Calculated properties

* Ruddlesden-Popper strontium orthostannate [I4/mmm]: HSE06 calculated direct gap Eg^dir 4.89 eV, calculated E_gap with SO coupling 4.51 eV [experiment: Sr2SnO4 (Cmce): optical gap 4.6 eV (roughly, at an unstated temperature, by optical absorption)]
* indium fluoride (InF₃) [R3̄c]: HSE06 calculated direct gap Eg^dir 6.47 eV [experiment: band gap 8.2 eV]
* Rb₃AuCl₂ [P6₃/mcm]: HSE06 calculated direct gap Eg^dir 3.07 eV
* Hg5Cl4 [C2/m]: HSE06 calculated direct gap Eg^dir 2.63 eV
* ScSbSi₂Te₆ [R3]: optB86b-vdW calculated direct gap Eg^dir 1.30 eV
* CsNa₂BN₂ [I4/mmm]: HSE06 calculated direct gap Eg^dir 3.74 eV
* C₄H₈O₂N₄ [P1̄]: HSE06+D3 calculated direct gap Eg^dir 3.02 eV, density 1.58 g/cm³, ΔE vs. competing phases 117 meV per atom
* Na2HgI4 [I-42m]: r2SCAN+rVV10 calculated direct gap Eg^dir 2.25 eV
* PbTi₂O₅ [Pmmn]: HSE06 calculated direct gap Eg^dir 3.98 eV
* NaCrSe2 [R-3m]: HSE06 calculated direct gap Eg^dir 2.09 eV
* LiBaBi [Pnma]: HSE06+D3 calculated direct gap Eg^dir 0.84 eV, density 6.58 g/cm³
* Na3SbO4 [P2/c]: HSE06 calculated direct gap Eg^dir 4.21 eV
* Ba₃La₉AsSe₁₅ [R3]: HSE06 calculated direct gap Eg^dir 2.08 eV
* TlCuHfSe₃ [Cmcm]: HSE06 calculated direct gap Eg^dir 1.27 eV
* RhPS [Pca21]: HSE06 calculated direct gap Eg^dir 2.52 eV
* GaSeCl [P3m1]: HSE06+D3 calculated direct gap Eg^dir 3.36 eV, density 4.02 g/cm³, ΔE vs. competing phases 10 meV per atom [experiment: GaSeCl (phase not stated): density 3.54 g/cm³]
* GaMoO₄ [C2/m]: HSE06 calculated direct gap Eg^dir 2.15 eV
* Li₆BeO₄ [C2/c]: r²SCAN calculated direct gap Eg^dir 6.30 eV
* RbSnBr3 [Imma]: HSE06 calculated direct gap Eg^dir 1.35 eV
* Ga2B4P5O20(PO4) [P-4]: r²SCAN calculated direct gap Eg^dir 5.79 eV
* SrZn₂P₂ [P3̄m1]: HSE06 calculated direct gap Eg^dir 1.79 eV [experiment: smallest direct gap 1.89 eV (powder, diffuse reflectance)]
* InSCl [R3m]: HSE06 calculated direct gap Eg^dir 3.40 eV
* Al2TeO6 [P-31m]: HSE06 calculated direct gap Eg^dir 3.67 eV
* Ba3O2(O2) [Imm2]: HSE06 calculated direct gap Eg^dir 4.23 eV
* MgSnF₄ [P1̄]: r2SCAN+rVV10 calculated direct gap Eg^dir 4.05 eV
* Hg7Br4 [C2/m]: HSE06 calculated direct gap Eg^dir 1.05 eV
* lithium trifluoroberyllate (LiBeF₃) [Fmmm]: HSE06 calculated direct gap Eg^dir 9.91 eV
* HfSeS [R3m]: HSE06+D3 calculated direct gap Eg^dir 2.36 eV, density 6.95 g/cm³, ΔE vs. competing phases 14 meV per atom
* LiSrB₃S₆ [Cc]: HSE06 calculated direct gap Eg^dir 4.01 eV
* CsLaO₂ [P6₃/mmc]: HSE06 calculated direct gap Eg^dir 4.30 eV, density 5.99 g/cm³, ΔE vs. competing phases -55 meV per atom
* Hg₃ZnSCl₆ [R3]: r²SCAN calculated direct gap Eg^dir 2.32 eV, calculated E_gap with SO coupling 2.28 eV
* ordered Rb₀.₅K₀.₅TaO₃ [R3m]: r²SCAN calculated direct gap Eg^dir 2.78 eV